Relaxed structures from a DFT study of Nb on Mg's site in MgAl2O4 (Fd-3m)

They can include metastable forms and reference structures, such as a clean host or a free molecule. Learned potentials proposed many of the starting structures, and made any amorphous part.

A periodic cell (Al24Mg11NbO48, charge -3, net moment 4 μB), relaxed in DD-RSH-CAM with forces of up to 0.16 eV/Å left:
84
Lattice="-8.0847 -4.0424 4.0424 -4.0424 4.0424 8.0847 -4.0424 8.0847 -4.0424" pbc="T T T"
Al -4.037 6.091 -2
Al -6.151 8 -1.903
O -5.971 6.116 -1.803
O -9.927 3.908 -0.195
O -4.142 6.163 -0.055
Al -8.087 4.064 -0.007
O -5.972 7.939 -0.023
O -6.163 4.147 0.134
O -7.955 5.955 0.147
Al -6.055 6.048 0.054
O -3.913 1.864 0.152
Al -1.95 2.004 0.263
Nb -11.36 5.457 0.794
Mg -7.079 1 1.024
Mg -7.086 9.166 1.004
O -10.198 1.924 1.923
O -7.969 4.169 1.92
O -6.178 5.947 1.941
O -4.103 0.059 2.019
Al -6.071 4.035 2.019
Al -8.086 6.098 2.043
O -2.28 1.812 2.072
Al -4.124 1.943 2.051
O -5.988 2.15 2.127
O -4.161 3.901 2.075
Al -10.036 8.211 2.096
O -8.153 -0.142 2.158
O -12.305 3.873 2.235
O -9.902 6.281 2.233
O -8.145 8.046 2.177
Mg -9.092 3.049 3.036
Mg -5.083 7.083 3.089
Mg -5.276 -1.108 3.151
O -10.088 -0.199 3.863
O -4.168 2.139 3.882
O -5.937 3.942 3.879
Al -3.933 3.989 3.926
O -8.177 6.221 3.944
O -9.928 8.047 3.993
Al -6.038 2.098 4.099
Al -12.115 4.048 4.064
Al -10.069 6.107 4.054
Al -8.049 8.157 4.055
O -6.169 8.351 4.075
Al -7.97 -0.057 4.186
O -7.954 1.937 4.188
O -10.189 4.176 4.177
O -11.964 5.953 4.185
O -7.969 10.078 4.183
O -6.048 0.296 4.274
Mg -7.075 5.048 4.993
Mg -11.115 9.161 5.035
Mg -11.075 0.994 5.051
O -5.916 6.367 5.582
O -3.777 3.955 5.698
O -7.959 8.24 5.938
O -6.1 2.101 6.005
O -11.992 4.158 5.97
O -10.179 5.972 5.965
O -7.832 0.345 6.146
Al -8.006 2.126 6.1
O -9.949 2.174 6.127
Al -10.089 4.061 6.069
Al -12.092 6.076 6.064
O -13.956 6.174 6.129
O -8.184 3.988 6.199
O -12.185 7.981 6.15
Mg -8.927 -1.084 6.886
Mg -4.981 3.322 7.147
Mg -9.031 7.087 7.094
O -4.771 5.279 7.351
O -10.102 0.076 8.023
Al -10.071 1.974 8.008
O -8.233 2.177 7.987
O -10.015 3.942 7.951
O -12.197 6.195 7.967
O -11.934 1.858 8.053
Al -14.147 6.133 8.062
Al -8.132 4.018 8.184
O -6.355 3.948 8.438
O -10.224 1.847 9.856
Al -12.201 1.975 9.933
Al -10.057 -0.025 10
Al -14.111 4.046 10.063

A periodic cell (Al24Mg11NbO48, charge -3, net moment 4 μB), relaxed in HSE06 with forces of up to 0.15 eV/Å left:
84
Lattice="-8.0847 -4.0424 4.0424 -4.0424 4.0424 8.0847 -4.0424 8.0847 -4.0424" pbc="T T T"
Al -4.037 6.092 -1.999
Al -6.152 8 -1.904
O -5.967 6.109 -1.803
O -9.938 3.924 -0.184
O -4.132 6.163 -0.051
Al -8.085 4.068 -0.007
O -5.97 7.945 -0.018
O -3.906 1.867 0.143
O -6.158 4.143 0.13
O -7.955 5.962 0.141
Al -6.048 6.049 0.056
Al -1.95 2.018 0.268
Nb -11.375 5.473 0.784
Mg -7.081 1 1.024
Mg -7.086 9.167 1.004
O -10.195 1.931 1.925
O -7.973 4.17 1.922
O -6.17 5.951 1.945
O -4.112 0.053 2.021
Al -6.069 4.037 2.018
Al -8.084 6.098 2.042
O -2.28 1.813 2.081
Al -4.128 1.94 2.052
O -5.995 2.148 2.123
O -4.157 3.9 2.065
Al -10.039 8.208 2.093
O -8.146 -0.137 2.158
O -12.296 3.885 2.227
O -9.912 6.27 2.223
O -8.141 8.043 2.172
Mg -9.093 3.053 3.037
Mg -5.084 7.082 3.097
Mg -5.281 -1.115 3.153
O -10.082 -0.188 3.865
O -4.167 2.135 3.887
O -5.938 3.949 3.884
Al -3.936 3.99 3.925
O -8.175 6.216 3.948
O -9.934 8.046 3.995
Al -6.041 2.098 4.098
Al -12.116 4.051 4.067
Al -10.073 6.108 4.057
Al -8.049 8.155 4.056
O -6.164 8.351 4.071
Al -7.97 -0.069 4.175
O -7.957 1.944 4.18
O -10.187 4.178 4.176
O -11.971 5.959 4.188
O -7.976 10.08 4.178
O -6.04 0.291 4.268
Mg -7.074 5.045 5.002
Mg -11.112 9.168 5.033
Mg -11.069 0.994 5.052
O -5.913 6.367 5.573
O -3.781 3.955 5.705
O -7.96 8.236 5.944
O -6.1 2.102 6.008
O -11.997 4.155 5.98
O -10.176 5.977 5.975
O -7.84 0.334 6.146
Al -8.009 2.122 6.095
O -9.952 2.173 6.117
Al -10.09 4.064 6.071
Al -12.093 6.078 6.071
O -13.963 6.174 6.131
O -8.18 3.991 6.197
O -12.182 7.99 6.15
Mg -8.926 -1.094 6.88
Mg -4.984 3.313 7.147
Mg -9.027 7.089 7.096
O -4.782 5.27 7.354
O -10.098 0.067 8.017
O -11.932 1.859 8.042
Al -10.071 1.97 8.002
O -8.234 2.166 7.986
O -10.018 3.945 7.956
O -12.197 6.198 7.976
Al -14.15 6.139 8.064
Al -8.13 4.013 8.181
O -6.353 3.916 8.436
O -10.218 1.852 9.857
Al -12.193 1.971 9.938
Al -10.055 -0.024 9.998
Al -14.109 4.05 10.062
